delafossite CuAlO2 (space group R-3m) | DFT-HSE06 | ν of the strongest IR band at the HSE06 level 495 cm^-1 | IR intensity of the strongest mode (HSE06) 1637 km/mol per formula unit | summed intensity of all IR-active modes per unit volume with the HSE06 hybrid functional 63.85 km/mol per Å³ | strongest IR line intensity normalized to the sum of all IR intensities, calculated with HSE06 64 % | maximum phonon frequency ω_max at Γ (HSE06, no NAC) 773 cm^-1; vs experimental value: highest zone-centre phonon 767.2 cm⁻¹ (rhombohedral delafossite, Raman spectroscopy)
In₃Ga₄Sb₃Te₆ (space group F222, no. 22) | DFT-HSE06 (remark: with a line 90% as strong at 153 cm⁻¹) | ν of the strongest IR band at the HSE06 level 220 cm^-1